## IrAl3 (Pm-3m), substitutional Ni impurity at the Ir site, 1 in 8
PBEsol results
a: 3.840 Å
average distance from the impurity site to the 12 nearest atoms: 2.703 Å
ΔV/V (per-atom volumes): -0.394 %

## TaWGe4 (Cmmm)
PBEsol results
mean atomic volume: 15.4 Å^3/atom

## strontium dihydride (Fm-3m), (111) face, 13.5 Å film
PBE results
electron affinity (EA): 2.64 eV

## CeMg2Si2-type BaPd2As2
PBE results
remark: doubtful
density of electronic states g(E) within roughly 0.4 eV on either side of the Fermi level: 0.435 states/eV per atom

## ScAlSe3 (P3m1), free-standing 2D crystal, 1 layer
LDA results
calculated energy band gap: 1.06 eV

## Na3TaNb2O9 (P-3m1)
PBE results
calculated energy band gap: 1.81 eV

## Ga2Al3Sb5 (C2), (100) surface, 19.4 Å film
r²SCAN results
calculated energy band gap: 0.60 eV

## SrS2 (I4/mcm), P substituting for S, 1 in 16
LDA results
remark: doubtful
total magnetic moment per cell: 0.088 μ_B
highest spin moment of any atom: 0.035 μ_B

## graphite (C) (P63/mmc), P substituting for C (site 1 of 2), 1 in 36
rev-vdW-DF2 results
ΔE_sub: 3.44 eV

## Pt7Au (Fm-3m)
PBEsol results
density of electronic states g(E) within roughly 0.4 eV on either side of the Fermi level: 1.292 states/eV per atom

## trigonal tellurium (P3_121), (0001) face, 6.0 Å film
LDA results
specific surface energy: 0.29 J/m^2

## NbSSe (P6_3mc), free-standing 2D crystal, 1 layer
PBE+D3(BJ) results
remark: doubtful
E_vac − EF: 5.84 eV

## In2GaAlO6 (P-6m2), neutral In vacancy defect, 30-atom cell, from the pure elements
PBEsol results
remark: doubtful
formation energy E_f: 8.94 eV

## rhombohedral moly disulfide, free-standing 2D crystal, 2 layers
HSE06@PBE results
remark: doubtful
electron affinity (EA): 3.77 eV
experiment: MoS2 (P63/mmc): electron affinity 4 eV

## HfSTe (P6_3mc), free-standing 2D crystal, 1 layer
PET-OMAD-S (machine-learned potential) results
remark: doubtful: it includes the strain energy of another functional's geometry
ΔEf: -1.07 eV per atom

## In3Al2P5 (Imm2), neutral Al vacancy defect, 30-atom cell
PBEsol results
calculated largest Eg near the Fermi energy: 1.091 eV
calculated energy of the lowest unoccupied state relative to the highest occupied state: 0.000 eV
experiment: In3Al2P5 (alloy, P63mc): band gap 2.23 eV (nanostructure, 300 K, photoluminescence)